Simulation summary

formula & space group & measured & method & remark & formation enthalpy [eV atom⁻¹] \\
\hline
CdIrSn$_2$ & Cmcm, #63 & - & LDA & doubtful: it includes the strain energy of another functional's geometry & -0.16 \\
AlCr$_2$InO$_8$ & P-3m1, #164 & - & HSE06 & doubtful: it includes the strain energy of another functional's geometry & -1.70 \\
CoPt$_7$Si$_2$ & I4/mmm, #139 & - & SCAN & doubtful: the cell isn't fully relaxed & -0.61 \\
Ti8Ru3Cu5 & P4mm & - & MACE-MPA-0 (machine-learned potential) & - & -0.18 \\
Mn$_2$Ni$_5$Sb & I4/mmm, #139 & - & HSE06 & doubtful & -0.20 \\
CdGa$_3$Ni$_4$ & R-3m, #166 & - & r²SCAN & - & -0.26 \\
GeHfLiRh & F-43m, #216 & - & WC & - & -0.74 \\
Ir$_3$Ru$_3$Ti$_2$ & P-3m1, #164 & - & r²SCAN & - & -0.48 \\
C26H26Cl2N2S3 & P-1 & - & TM & doubtful: it includes the strain energy of another functional's geometry & -0.07 \\
HfLiNbO$_6$Sr & F-43m, #216 & - & HSE06 & - & -3.04 \\
Ta5VRhSb & Pmm2 & - & HSE06 & - & -0.26 \\
Au$_3$CuIr$_4$Ni$_2$Pt$_6$ & P1, #1 & - & MACE-MPA-0 (machine-learned potential) & - & 0.07 \\
Al$_3$As$_3$BSb & Amm2, #38 & - & PBEsol & - & -0.14 \\
Mo$_5$N$_3$V & P3m1, #156 & - & LDA & doubtful: it includes the strain energy of another functional's geometry & -0.77 \\
GeMgSe$_3$ & Pnma, #62 & - & PBEsol & - & -0.45 \\
Ge$_6$Hf$_2$Ta & C222, #21 & - & r²SCAN & - & -0.35 \\
K$_2$Pb$_2$Rb$_2$SiSn & Amm2, #38 & - & vdW-DF-cx & doubtful: it includes the strain energy of another functional's geometry & -0.05 \\
HfZr2PdNi3As4 & Pm & - & r²SCAN & - & -0.86 \\
Cl$_6$IRb & R-3m, #166 & - & PBEsol & - & -0.74 \\
scandium diboride & Cmcm, #63 & ScB2 (P6/mmm): formation enthalpy = -307 kJ/mol (298 K, solute-solvent drop calorimetry) & HSE06 & doubtful: it includes the strain energy of another functional's geometry & -0.37 \\
InAlS2 & I-42d & - & HSE06 & - & -0.82 \\
lanthanum trifluoride & P6$_3$/mmc, #194 & LaF3 (P-3c1): formation enthalpy = -1763.9 kJ/mol & r²SCAN & - & -4.53 \\
Co$_7$Si & Fm-3m, #225 & - & BEEF-vdW & - & -0.09 \\
La2YBiTe2 & Imm2 & - & HSE06 & - & -1.57 \\
SrCa3Po4 & Pm-3m & - & LAK & - & -1.44 \\
AsLa$_2$P & P4/mmm, #123 & - & RPA@r²SCAN & - & -1.67 \\
Mo2Ir3Co3 & Pm & - & PBEsol & - & -0.23 \\
disodium acetylide & Fm-3m, #225 & Na2C2 (I41/acd): formation enthalpy = 4.1 kcal/mol, or 0.0444 eV/atom & PBEsol & - & 2.63 \\
Zr2CuAu3 & P4mm & - & LDA & doubtful: it includes the strain energy of another functional's geometry & -0.53 \\
CaTi2O5 & P-1 & - & SCAN & doubtful: it includes the strain energy of another functional's geometry & -3.43 \\
C$_2$Hf$_3$ScTe$_2$ & P3m1, #156 & - & MS2 & doubtful: it includes the strain energy of another functional's geometry & -0.93 \\
As$_2$B$_3$InN$_2$ & Pmm2, #25 & - & r²SCAN+rVV10 & - & 0.26 \\